Computed values

According to HSE06 with spin-orbit coupling where it matters, over all directions, strontium dialuminate [P6_3/m] has an electron band mass of 0.47 m0.

At the HSE06 with spin-orbit coupling where it matters, over all directions level, 3R-AgScO2 shows an electron band mass of 0.62 m0.

At the r2SCAN, without spin-orbit coupling, over all directions level, TlSrHfSbO6 [F-43m] shows an electron band mass of 0.44 m0.

At the r2SCAN+rVV10, without spin-orbit coupling, over all directions level, CdBeSe2 [I-42d] shows an electron band mass of 0.20 m0.

According to r2SCAN+rVV10, Na2SrTeI2 [P4/nmm] has an electron band mass of 0.38 m0.

At the r2SCAN, without spin-orbit coupling, over all directions level, Rh15Ir(BO3)16 [R-3] shows an electron band mass of 2.30 m0.

Experimentally, SiC (phase not stated) has an electron mass of 0.6 m_e. According to r2SCAN, without spin-orbit coupling, over all directions, silicon carbide [Pnma] has an electron band mass of 0.40 m0.

According to r2SCAN+rVV10, La2ThHfO7 [Cmcm] has an electron band mass of 0.89 m0.

According to r2SCAN+rVV10, LiBaTeF [P4/nmm] has an electron band mass of 0.53 m0.

According to HSE06 with spin-orbit coupling where it matters, over all directions, ThTeS [Pnma] (carriers: electrons) has an electron band mass of 0.64 m0.

Experimentally, Ga2O3 (C2/m) has an electron mass of 0.28 m_e (beta, monoclinic). At the HSE06 with spin-orbit coupling where it matters level, β-gallium(III) oxide shows an electron band mass of 0.28 m0.

According to r2SCAN+rVV10, NaDyO2 [C2/c] has an electron band mass of 0.67 m0.

According to r2SCAN+rVV10, without spin-orbit coupling, over all directions, CaSnF6 [P-31c] has an electron band mass of 0.72 m0.

According to r2SCAN, without spin-orbit coupling, over all directions, K2LaTh5O11N [P21/m] has an electron band mass of 0.93 m0.

At the r2SCAN+rVV10 level, mercury(II) fluoride [P4_2/mnm] shows an electron band mass of 0.56 m0.

At the r2SCAN+rVV10, without spin-orbit coupling, over all directions level, CaMgS2 [P3m1] shows an electron band mass of 0.50 m0.

At the HSE06 with spin-orbit coupling where it matters, over all directions level, Sr2Al(PO4)(OH)4 [I-4] shows an electron band mass of 0.47 m0.

At the DFT-r2SCAN level, zinc cyanamide [I-42d] shows an electron band mass of 0.79 m0.

At the r2SCAN+rVV10, without spin-orbit coupling, over all directions level, Mg9Zn2O10(OH)F [P2/m] shows an electron band mass of 0.57 m0.

At the DFT-r2SCAN level, Zn4B6O13 [I-43m] shows an electron band mass of 0.66 m0.

At the r2SCAN+rVV10 level, K2Na2Bi2Si2O7(CO3)2 [C2] shows an electron band mass of 0.96 m0.

According to r2SCAN+rVV10, Sr2Mn2OF6 [Fd-3m] has an electron band mass of 0.56 m0.

According to HSE06 with spin-orbit coupling where it matters, over all directions, CaNdAlO4 [P4/nmm] (remark: without spin-orbit coupling) has an electron band mass of 0.73 m0.

According to r2SCAN+rVV10, GaVI2Cl [Cmcm] has an electron band mass of 1.88 m0.

At the r2SCAN, without spin-orbit coupling, over all directions level, LiCuAlBS4 [Pc] shows an electron band mass of 0.88 m0.

At the HSE06 with spin-orbit coupling where it matters, over all directions level, Ho2OCl3 [C2/m] (remark: without spin-orbit coupling) shows an electron band mass of 2.11 m0.

According to r2SCAN, over all directions, KLiMgTe2 [I-4m2] has an electron band mass of 0.32 m0.

According to r2SCAN, without spin-orbit coupling, over all directions, ZnSiTeO6 [P42nm] has an electron band mass of 0.35 m0.

According to HSE06 with spin-orbit coupling where it matters, over all directions, BeSi4O9 [Ccc2] has an electron band mass of 0.52 m0.

At the r2SCAN+rVV10 level, cadmium(II) chloride [P4_2/mnm] shows an electron band mass of 0.33 m0.

At the HSE06 with spin-orbit coupling where it matters, over all directions level, β-silver gallium oxide shows an electron band mass of 0.28 m0.

At the HSE06 with spin-orbit coupling where it matters, over all directions level, MgZn7O8 [P3m1] shows an electron band mass of 0.27 m0.